- FeCo7 [Fm-3m], +2% biaxial strain in the (001) plane: MEAM (force field) volume 11 Å³/atom
- Cu4Pt3Sn [C2/m]: r2SCAN volume 14 Å³/atom
- BCdCl2CsO3Zn [R3], at 0.5 GPa: PET-MAD-S 1.6 (machine-learned potential) volume 24 Å³/atom
- Co4Ni3Ru [Pmm2]: SevenNet-0 (machine-learned potential) volume 11 Å³/atom
- Ge4Ni4Y3 [Immm]: r2SCAN volume 17 Å³/atom
- LiBSe2 [I-42d], -0.5% uniaxial strain along [001]: LDA volume 17 Å³/atom
- H2O5V2 [C2/m], +2.4% biaxial strain in the (001) plane: r2SCAN volume 10 Å³/atom
- BePb4S5 [R-3m]: MACE-MPA-0 (machine-learned potential) volume 24 Å³/atom
- S5TaTe3W3 [P3m1], -2.25% biaxial strain in the (0001) plane: r2SCAN+D3(BJ) volume 20 Å³/atom
- Ni5GaP [P4/mmm], -2% biaxial strain in the (100) plane: PBEsol volume 11 Å³/atom
- Pt3Se8Ta [C2/m], at 2 GPa: HSE06+D3(BJ) volume 20 Å³/atom
- Cu2GaMn [Fm-3m], spins parallel: PBEsol volume 13 Å³/atom
- CdO [Fm-3m], +1% biaxial strain in the (110) plane: PBEsol volume 13 Å³/atom; vs measured: unstrained CdO (Fm-3m): volume 12.94 Å³/atom (diffraction)
- AlAu2Pd3 [Cmmm], -1% biaxial strain in the (001) plane: PET-OMat-S (machine-learned potential) volume 16 Å³/atom
- Ba2BiO6Ta [R-3], at 2 GPa: PET-OMAD-S (machine-learned potential) volume 15 Å³/atom
- SiSb4S7 [P-3m1]: rev-vdW-DF2 volume 23 Å³/atom